Calculated properties

## Ta5TiC3 (space group P3m1)
DFT (r2SCAN) results
mean atomic volume: 13.7 Å^3/atom

## OTi6 (space group P-31m), [11-20] axis strained uniaxially by -1%
CHGNet 0.3.0 (machine-learned potential) results
mean atomic volume: 15.5 Å^3/atom
experimental value: unstrained OTi6 (P-31m): volume 15.43 Å³/atom (diffraction)

## NiRhTi2 (space group P4/mmm)
MS-PBEl results
mean atomic volume: 14.1 Å^3/atom

## ordered Mg0.25Hg0.75S0.5Te0.5 (space group R3m), (0001) plane strained biaxially by -1%
MACE-MPA-0 (machine-learned potential) results
mean atomic volume: 31.1 Å^3/atom

## ordered PtAl0.5Ga0.5 (space group P4/mmm)
vdW-DF3-opt2 results
mean atomic volume: 14.8 Å^3/atom

## MgZrCo (space group Cmcm)
DFT (LDA) results
mean atomic volume: 17.6 Å^3/atom

## GeNi2 (space group Pmmn)
AM05 results
mean atomic volume: 11.6 Å^3/atom

## VMo2W3 (space group P4/mmm)
MACE-MPA-0 (machine-learned potential) results
mean atomic volume: 15.5 Å^3/atom

## Al2B2GaP5 (space group Cm), [010] axis strained uniaxially by +4.5%
PET-OMAD-S (machine-learned potential) results
mean atomic volume: 16.8 Å^3/atom

## AgCl3Na2 (space group Immm)
DFT-PBEsol results
mean atomic volume: 21.3 Å^3/atom

## Ti (space group Fddd)
DFT-PBEsol results
mean atomic volume: 16.6 Å^3/atom
experimental value: Ti (P63/mmc): volume 17.66 Å³/atom (diffraction)

## Cu3YAl2O6 (space group C2/m)
hybrid DFT (HSE06) results
mean atomic volume: 11.6 Å^3/atom

## rock-salt SrO (space group Fm-3m), +0.75% uniaxial strain along [001]
rigid-ion Morse (force field) results
mean atomic volume: 17.1 Å^3/atom
experimental value: unstrained SrO (Fm-3m): volume 17.01 Å³/atom (diffraction)

## ThTeF2 (space group Pmmn), -2.4% uniaxial strain along [001]
OFR2 results
mean atomic volume: 18.8 Å^3/atom

## S3SeTe3Y4 (space group C2)
DFT-PBEsol results
mean atomic volume: 27.2 Å^3/atom

## Br4Cs3Fr (space group Cmmm)
r2SCAN+D3(BJ)-ATM results
mean atomic volume: 48.7 Å^3/atom

## zinc blende TeZn, [001] axis strained uniaxially by -1.2%
bond-order (force field) results
mean atomic volume: 27.3 Å^3/atom
experimental value: unstrained TeZn (F-43m): volume 28.22 Å³/atom (diffraction)

## Mo5V (space group Cmmm)
DFT (r2SCAN) results
mean atomic volume: 15.2 Å^3/atom

## LaS2Y (space group R-3m)
SevenNet-l3i5 (machine-learned potential) results
mean atomic volume: 23.3 Å^3/atom

## TiVC (space group I41md)
DFT (r2SCAN) results
mean atomic volume: 11.9 Å^3/atom

## AgAuMg2Sr (space group Fmm2)
DFT (r2SCAN) results
mean atomic volume: 24.3 Å^3/atom

## Pt3Ta2 (space group I4/mmm)
PET-OMat-S (machine-learned potential) results
mean atomic volume: 16.3 Å^3/atom

## CHf4N3 (space group Pmmm)
PET-OMAD-S (machine-learned potential) results
mean atomic volume: 11.6 Å^3/atom

## AlAsO4 (space group Cmmm)
PBEsol+D3 results
mean atomic volume: 9.1 Å^3/atom
experimental value: AlAsO4 (P3121): volume 13.66 Å³/atom (diffraction)